First-principles data

Within DFT-r2SCAN, fluorite CdF2 (Fm-3m) is found to have a mean atomic volume of 13.0 A^3/atom. When it is measured, the volume is 13.03 Å³/atom (diffraction).
Within DFT-r2SCAN, MoAs (P-6m2) is found to have a net spin moment of 0.00 μ_B/atom.
Within r2SCAN+rVV10, TlScF4 (C2/c, no. 15) is found to have a density of 5.71 g/cm3, an energy relative to competing phases of 3 meV/atom and an atomization energy per atom of 5.21 eV/atom.
Within DFT-r2SCAN, Lu2Ni2In (Cmmm) is found to have a net spin moment of 0.00 μ_B/atom.
Nd3Sc4Mg13 (P4mm, no. 99) was studied in DFT-r2SCAN (remark: 4f moments left out; the magnetic order is undecided), where its net spin moment equals 0.12 μ_B/atom.
delafossite AgRhO2 (R-3m, no. 166) was studied in DFT-HSE06, where its computed min. direct gap equals 2.46 eV.
Within DFT-r2SCAN, Y3Ni4Si4 (I4/mmm, no. 139) is found to have a density of 5.66 g/cm3, an atomization energy per atom of 5.34 eV/atom and a DOS at EF of 0.683 per eV per atom.
Sr2CeO4 (Pbam) was studied in DFT-HSE06, where its computed min. direct gap equals 4.27 eV.
Na3AuPo2 (R-3c) was studied in r2SCAN+rVV10, where its mean atomic volume equals 32.4 A^3/atom.
Within DFT-r2SCAN, UW2Si2C (P4/mmm) is found to have a mean atomic volume of 15.5 A^3/atom.
ilmenite NaBiO3 was studied in DFT-HSE06, where its computed min. direct gap equals 2.78 eV.
Within DFT-r2SCAN, Na2Y(CO3)2(OH) (C2/c, no. 15) is found to have a net spin moment of 0.00 μ_B/atom.
Na2UAs2 (P-3m1, no. 164) was studied in DFT-r2SCAN, where its density equals 5.70 g/cm3, its energy relative to competing phases equals -2 meV/atom, its atomization energy per atom equals 3.48 eV/atom and its DOS at EF equals 0.47 per eV per atom.
Within HSE (33% exact exchange) defect energies in mass action, GaAs containing 10^19 Be atoms/cm³, grown at 875 °C and anion richness 0.45 (0 = anion-poor, 1 = anion-rich) is found to have a base-10 logarithm of the hole concentration per cm³ of 19.00, a log10 of the compensating charge concentration in cm⁻³ of 13.67 and a chemical-potential supersaturation of -0.465 eV.
ZrTiGe(001) (I4/mmm, no. 139) was studied in PET-MAD, where its transition-state energy for NH3 dissociation (MLIP energies and geometries) equals 0.43 eV, its machine learning force field (MLFF) energy of nondissociative NH3 adsorption at MLFF-relaxed geometries equals -0.78 eV and its MLIP energy of adjacent coadsorbed NH3 fragments (MLIP-relaxed structures) equals -0.74 eV.
Within DFT-PBE, Cu3Sb4S8 (Pm, no. 6) is found to have a net spin moment of 0.00 μ_B/atom.